NiTi2HfSi4 in Pm (-0.75% (100) biaxial strain) was studied in r2SCAN, where its longest distance from Ti to its first shell of neighbours equals 2.773 Å and its strain normal to the (100) plane equals 0.637 %.
Al8Mn4Ta in I4/mmm was studied in MACE-MPA-0 (machine-learned potential), where its elastic constant C44 equals 66.65 GPa.
Bi4Ba8OH2 in I4/mmm was studied in PBEsol, where its volume equals 33.9 Å³ per atom.
Within PBEsol, ZrSeS in P213 is found to have a calculated band gap of 0.00 eV. In the lab, ZrSeS (alloy, P-3m1) shows a band gap of 1.32 eV (optical absorption).
Ga3As2Sb in I-4m2 was studied in PBEsol, where its volume equals 24.6 Å³ per atom.
Within r2SCAN, Al2Ta in P6_222 (under 12 GPa) is found to have a calculated band gap of 0.00 eV.
Ni2CsAs6O18 in Cm was studied in PBE+U, where its net moment equals 0.11 μB per atom.
Sn2ZnMgO6 in R3 was studied in SevenNet-0 (machine-learned potential), where its lowest optical phonon at the zone centre (negative if imaginary) equals 117.3 cm⁻¹.
Sn4VS9Se in P3m1 was studied in PBE+D3(BJ), where its energy of formation equals -0.55 eV per atom.
Within PBE+U, Ni3Li2SbO8 in R-3m is found to have a net moment of 0.21 μB per atom.
Rh (under 3 GPa) was studied in r2SCAN, where its density of states within about 0.2 eV of the Fermi level equals 1.184 states/eV per atom and its mean Fermi velocity equals 6.631 10⁵ m/s.
ZnP2O6 in Cc (-0.5% [010] uniaxial strain) was studied in PET-OMat-S (machine-learned potential), where its energy relative to the unstrained cell equals 0.072 meV/atom and its uniaxial stress, positive in tension equals -0.309 GPa.